Simulation summary

formula; symmetry; system; lab value; theory; remark; result
Hf2W; C2/m; -; -; LDA; doubtful: it includes the strain energy of another functional's geometry; ΔEf 0.03 eV atom⁻¹
Hf2VS2Se4; Cm; -; -; r2SCAN+D3(BJ); -; computed VBM–CBM gap 0.00 eV
Ba2SbTaO6; R-3; 6 GPa; -; rev-vdW-DF2; -; min. optical phonon freq. at Γ (imag. as negative) 77.02 cm-1
germanium diselenide (GeSe2); I-42d; 2 GPa; -; LDA; doubtful: it relaxed to a cell whose proportions differ from the given one's by over 8%; average volume per atom 23.5 Å³/atom
C6H4IN3; Fdd2; -; -; r2SCAN+D3(BJ); -; K0 12 GPa
ZrHg2Sb; I-4m2; -; -; r²SCAN; without LO-TO splitting; highest phonon wavenumber at q = 0 (without LO–TO splitting) 130 cm-1
PdPb3; Pmmn; -; -; PET-OMat-S (machine-learned potential); without LO-TO splitting; highest phonon wavenumber at q = 0 (without LO–TO splitting) 126 cm-1
V2CrCo9; P4/mmm; -; -; MACE-MPA-0 (machine-learned potential); -; "elastic stiffness coefficient c44 156.5 GPa; ν_VRH 0.265; isotropic aggregate VP 6.624 km/s; vt (polycrystal) 3.745 km/s; θD from elastic constants 558.0 K"
WRh7; Fm-3m; -; -; mBEEF; -; average volume per atom 13.7 Å³/atom
tetragonal scheelite bismuth vanadate; I41/a; uniaxial [001] strain of -3%; -; r²SCAN; -; "direction-averaged hole mass mh (harmonic mean) 1.087 m_0; strain energy per atom 4.745 meV atom⁻¹; applied uniaxial stress (σ > 0 for tension) -4.019 GPa"
Ti4Si2CN; P-3m1; -; -; r²SCAN; -; average volume per atom 12.5 Å³/atom
C6H4F8N2O6; P-1; 1 GPa; C6H4F8N2O6 (P-1) at ambient pressure: volume = 11.69 Å³/atom (293 K, diffraction); rVV10; -; average volume per atom 9.9 Å³/atom
COTe; R3m; +2% uniaxial strain along [11-20]; -; optB88-vdW; -; average volume per atom 27.2 Å³/atom
MgTiO3; P4mm; -; -; WC; doubtful; CBM effective mass 0.97 m_0
molybdenum diselenide (MoSe2); P-6m2; -; -; mTASK; -; median optical transition energy 4.390 eV
Pd5Ge; Cmme; -; -; GGA-PBEsol; -; average volume per atom 14.5 Å³/atom
Pt2PdSe6; P-31m; shear strain of +1.5% between the [11-20] and [1-100] directions; -; r2SCAN+D3(BJ)-ATM; -; computed VBM–CBM gap 0.00 eV
Nb3Co2Mo2; R-3m; -; -; HISS; -; magnetic moment per atom 0.48 Bohr magnetons per atom
Ca3Cr2O7; I4/mmm; -; -; CHGNet 0.3.0 (machine-learned potential); not the ground state; "elastic stiffness coefficient c44 53.19 GPa; ν_VRH 0.354; isotropic aggregate VP 6.651 km/s; vt (polycrystal) 3.164 km/s; θD from elastic constants 466.1 K"
SnS3; P21/m; 1.5 GPa; -; GW (G0W0 from HSE06); -; "optical absorption threshold at 10 per micron 1.440 eV; optical reflectivity at a wavelength of 589 nm 42.42 %; refractive index n (λ = 589 nm) 3.739; k (589 nm) 1.875; refractive index n (λ = 193 nm) 1.875; k (193 nm) 1.742"
Nb3Pt4; I4/mmm; -; -; MACE-MPA-0 (machine-learned potential); -; ΔEf -0.56 eV atom⁻¹
barium hexafluorosilicate (BaSiF6); R-3; -; -; r²SCAN; doubtful; direction-averaged hole mass mh (harmonic mean) 3.143 m_0
HfFe4Co; F-43m; -; -; r²SCAN; -; "elastic stiffness coefficient c44 56.05 GPa; largest single-site spin moment (m_max) 2.572 Bohr magnetons; ν_VRH 0.358; isotropic aggregate VP 4.973 km/s; vt (polycrystal) 2.337 km/s; θD from elastic constants 331.8 K"
LiCd2GaS4; I-4; -; -; GGA-PBEsol; -; direction-averaged hole mass mh (harmonic mean) 0.471 m_0
Si2CN4; Aea2; under biaxial strain of -3% in the (010) plane; -; DD-r2SCANH; -; computed VBM–CBM gap 7.24 eV
NaAgTlPO4; I-4; -; -; DSH; -; computed VBM–CBM gap 5.34 eV
Mg2Ti3GaO8; R-3m; on the lattice of Mg2Al3GaO8; -; r²SCAN; -; "mean NN distance 1.896 Å; avg. NN distance at the Ti site (6 neighbors) 1.994 Å"
neptunium monotelluride (NpTe); Fm-3m; -; -; HSE; -; magnetic moment per atom 2.29 Bohr magnetons per atom
selenium trioxide (SeO3); Ama2; -; SeO3 (P-421c): volume = 15.32 Å³/atom (diffraction); r2SCAN+D3(BJ); -; average volume per atom 14.3 Å³/atom
dhcp Al; P63/mmc; +1.5% biaxial strain in the (0001) plane; unstrained Al (Fm-3m): density = 2707 kg/m³ (293 K, 99.5% pure); r²SCAN; -; "unit-cell parameter a 2.860 Å; c 9.169 Å; ρ_calc 2.759 g/cm^3; mean NN distance 2.825 Å; shortest Al–neighbor distance in the first coordination shell 2.825 Å; distance from aluminum to the furthest atom in its first coordination sphere 2.860 Å"
LaRu2FeO6; R3; -1.2% biaxial strain in the (0001) plane; -; r²SCAN; -; average volume per atom 11.6 Å³/atom
Mn2CoGe; P4/mmm; -; -; MACE-MPA-0 (machine-learned potential); -; average volume per atom 12.2 Å³/atom